Compound  Symmetry  Case  observed  Method  Remark  Highest optical phonon frequency at Γ [cm^-1]
trigonal Ag1 S1 Se1 Y1  P3m1  -  -  HSEsol  without LO-TO splitting  335
hexagonal Au1 Cu1 Rb2 Te2  P-6m2  -  -  MACE-MPA-0 (machine-learned potential)  without LO-TO splitting  153
monoclinic Ga1 K2 O4 Y1  P2/m  -  -  MACE-MPA-0 (machine-learned potential)  without LO-TO splitting  519
tetragonal Ca1 Zn4  I4/mmm  -  -  HSE  without LO-TO splitting  186
tetragonal Al1 Ga1 In2 Te4  I-42m  -  -  HISS  without LO-TO splitting  329
rhombohedral Cd1 K4 P2  R-3m  -  highest zone-centre phonon = 355 cm⁻¹ (powder, far-infrared absorption)  GGA-PBEsol  without LO-TO splitting  344
tetragonal Ba3 S5 Si1  I4/mcm  -  -  GGA-PBEsol  without LO-TO splitting  539
monoclinic Ge3 Se2 Sn1 Te2  Cm  -  -  r²SCAN  without LO-TO splitting  189
tetragonal Ac3 Br1 O4  P4/mmm  -  -  r²SCAN  without LO-TO splitting  499
orthorhombic Si1 V1  Pnma  -  -  GGA-PBEsol  without LO-TO splitting  486
Mg4SSe2Te  P-4m2  -  -  GGA-PBEsol  without LO-TO splitting  334
orthorhombic C1 N1 Ta1 V1  Imm2  -  -  MACE-MPA-0 (machine-learned potential)  without LO-TO splitting  497
rhombohedral F6 Ni1 Tl1  R-3  -  -  PET-OMat-S (machine-learned potential)  without LO-TO splitting  564
tetragonal Ag1 Na1 Po1  P4/nmm  -  -  SOGGA  without LO-TO splitting  142
hexagonal C2 P1 Zr3  P63/mmc  -  -  GGA-PBEsol  without LO-TO splitting  585
orthorhombic Cd1 La2  Cmcm  -  -  HSE  without LO-TO splitting  107
orthorhombic As4 Ga6 P1 Sb1  Pmm2  -  -  PET-OMAD-S (machine-learned potential)  without LO-TO splitting  336
trigonal C1 In2 O1 Zr4  P-3m1  -  -  GGA-PBEsol  without LO-TO splitting  591
monoclinic Ba2 Li2 S5 Zr1  C2/m  -  -  r²SCAN  without LO-TO splitting  454
tetragonal Co4 Nb1 V3  I4/mmm  -  -  r²SCAN  without LO-TO splitting  325
cubic N1 Pt1 V3  Pm-3m  -  -  HSE  without LO-TO splitting  740
hexagonal Au1 Co1 O2  P63/mmc  -  -  PET-MAD-S 1.6 (machine-learned potential)  without LO-TO splitting  696
monoclinic K2 Na2 S3 Se1 Zr1  Cm  -  -  r²SCAN  without LO-TO splitting  381
rhombohedral elemental selenium  R-3  at 6 GPa  Se (chain-structured selenium, P3121) at ambient pressure: highest zone-centre phonon = 236 cm⁻¹ (powder, Raman spectroscopy)  DFT-LDA  without LO-TO splitting  193